We ran DFT-HSE06 on orthorhombic SrN6 (strontium nitride) in Fddd (pressure: 7.5 GPa) and found that its lattice parameter a is 5.934 Å, its b-axis length is 11.41 Å, its c-axis lattice parameter is 10.84 Å, its mass per unit volume is 3.107 g/cm3, its average nearest-neighbor distance is 1.357 Å and its minimum first-shell distance around Sr is 2.552 Å. In the lab, SrN6 (Fddd) at ambient pressure shows a density of 2.73 g/cm³. In the lab, SrN6 (Fddd) shows a = 6.12, b = 11.546, c = 11.826 Å (single crystal, single-crystal X-ray diffraction, on the paper's own axes).
We ran DFT-HSE06 on tetragonal Hf2GeN4 in I-42d and found that its calculated energy gap is 2.73 eV.
We ran rVV10 on Ta2Nb2S7Se in P3m1 and found that its lowest optical phonon frequency at Γ (imaginary shown as negative) is 19.14 1/cm.
We ran DFT-HSE06 on trigonal Rh-Co-Ga compound Rh3CoGa2 in P-3m1 and found that its calculated energy gap is 0.00 eV.
We ran DFT-PBEsol on orthorhombic Ti-W-Ru-Al compound TiWRuAl3 in Amm2 and found that its formation enthalpy is -0.36 eV per atom.
We ran DFT-HSE06 on elpasolite Cs2KAlF6 in Fm-3m and found that its calculated energy gap is 9.00 eV.
We ran DFT-HSE06 on tetragonal Pt-Ag-Zn compound PtAg2Zn3 in P4/mmm and found that its density of states within about 0.2 eV of the Fermi energy is 0.182 states/eV per atom.
When B19 VPt in Pmma is calculated with optB88-vdW, the V/N is 14.3 A^3/atom. Measurements on VPt (P4/mmm) find a volume of 14.08 Å³/atom (diffraction).
We ran DFT-HSE06 on Ba2ZrNbO6 in Fm-3m (remark: doubtful: it includes the strain energy of another functional's geometry) and found that its formation enthalpy is -3.20 eV per atom.
When Cd3Pt4Zn in I4/mmm is calculated with DFT-HSE06, the V/N is 16.4 A^3/atom.
When tetragonal Au-Cu compound Au5Cu3 in P4/mmm is calculated with DFT (LDA), the density of states within about 0.2 eV of the Fermi energy is 0.307 states/eV per atom.
We ran DFT-r2SCAN on monoclinic InAl3Ga2N6 (indium aluminum gallium nitride) in Cm ((001) in-plane biaxial strain of +3%) and found that its elastic strain energy is 25.77 meV atom⁻¹ and its mean biaxial stress (tension positive) is 11.42 GPa.
We ran optB86b-vdW on hexagonal Ru2Si (ruthenium silicide) in P-62m and found that its density of states within about 0.2 eV of the Fermi energy is 0.749 states/eV per atom.
We ran CHGNet 0.3.0 (machine-learned potential) on triclinic CaAlGa3O7 (calcium aluminum gallium oxide) in P1 (uniaxial strain ∥ [010]: +1%) (remark: without LO-TO splitting) and found that its highest phonon wavenumber at q = 0 (without LO–TO splitting) is 796 1/cm.
When orthorhombic ordered Mg0.25Hg0.75O in Cmmm is calculated with DFT-HSE06, the density of states within about 0.2 eV of the Fermi energy is 0.056 states/eV per atom.
When NbTi3N4 in Pmmm is calculated with GFN1-xTB (tight binding), the V/N is 8.5 A^3/atom.
We ran PET-MAD-S 1.6+D3(BJ) (machine-learned potential) on stannite Ag2CdSnS4 and found that its formation enthalpy is -0.50 eV per atom. In experiments on Ag2CdSnS4 (phase not stated), the formation enthalpy is -383.3 kJ/mol (298 K).
We ran DFT-r2SCAN on tetragonal Pt-Au-Zn compound PtAuZn in I4mm and found that its density of states within about 0.2 eV of the Fermi energy is 0.269 states/eV per atom, its average v_F is 10.26 10⁵ m/s, its intraband plasma frequency ω_p (isotropic average) is 7.284 eV, its intraband plasma energy for polarisation parallel to the basal plane is 7.111 eV, its Drude plasma frequency for light polarized along c is 7.618 eV and its product of resistivity and electron mean free path, averaged over directions is 10.24 10⁻¹⁶ Ω m².
When InGa7Se6S2 in P3m1 is calculated with mTASK, the average electron effective mass is 0.26 m_e.
When tetragonal Li2AgSO4F in P-42m is calculated with DFT-r2SCAN, the directional harmonic mean hole mass ⟨1/m_h*⟩⁻¹ is 1.403 m_e and the highest Γ-point phonon frequency of the simulation cell is 1105 1/cm.
When cubic Mg-Zr compound MgZr3 in Pm-3m is calculated with mBEEF, the V/N is 22.1 A^3/atom.
When tetragonal ordered Ge0.6Si0.4 in I4_1/amd is calculated with optB88-vdW, the formation enthalpy is 0.03 eV per atom.
We ran DFT-r2SCAN on RuO2 in P42/mnm (-2.25% biaxial strain in the (001) plane, other dimensions held) and found that its density of states within about 0.2 eV of the Fermi energy is 0.470 states/eV per atom, its elastic strain energy is 20.71 meV atom⁻¹ and its mean biaxial stress (tension positive) is -14.98 GPa.
When tetragonal KGaSe2 (potassium gallium selenide) in I-42d is calculated with PET-MAD-S 1.6 (machine-learned potential), the G_VRH is 9.97 GPa, the Young's modulus (Voigt–Reuss–Hill average) is 26.69 GPa, the c11 is 66.08 GPa, the c12 is 22.76 GPa, the c13 is 18.98 GPa and the c33 is 25.65 GPa.